Simulation summary

1. Ruddlesden-Popper SnSr2O4 (space group I4/mmm, no. 139): B3LYP calculated E_g^dir 4.97 eV, calculated SOC-corrected band gap 4.60 eV, crystal density 5.59 g/cm³; vs experimental value: SnSr2O4 (Cmce): optical gap 4.6 eV (roughly, at an unstated temperature, by optical absorption)
2. orthorhombic Sn2K2O3 (space group Pmmn, no. 59): DFT-HSE06 calculated E_g^dir 1.85 eV
3. tetragonal Y2O2Te (space group I4/mmm, no. 139): DFT-HSE06 calculated E_g^dir 3.03 eV
4. Tl2MgHfS4 (space group C2/c): DFT-HSE06 calculated E_g^dir 1.69 eV
5. TiGeO4 (space group Pmn21): DFT-HSE06 calculated E_g^dir 3.31 eV
6. tetragonal NbCsOF4 (space group P4, no. 75): DFT-HSE06 calculated E_g^dir 6.49 eV
7. triclinic BaSb2Se2S2 (space group P-1, no. 2): DFT-HSE06 calculated E_g^dir 0.83 eV, calculated SOC-corrected band gap 0.78 eV
8. PSBr (space group Ama2): DFT-HSE06 calculated E_g^dir 3.26 eV
9. double perovskite MgSr2TeO6 (space group I4/m, no. 87): DFT-HSE06 calculated E_g^dir 4.72 eV, crystal density 5.66 g/cm³, formation energy with respect to competing phases -51 meV per atom
10. rhombohedral Ba4SbTe2F7 (space group R3m, no. 160): HSE06+D3 calculated E_g^dir 0.96 eV, crystal density 5.49 g/cm³, formation energy with respect to competing phases 35 meV per atom
11. alpha-PdCl2: DFT-HSE06 calculated E_g^dir 2.84 eV
12. ThZn2C2 (space group P-3m1): HSE06+D3 calculated E_g^dir 1.48 eV, crystal density 9.33 g/cm³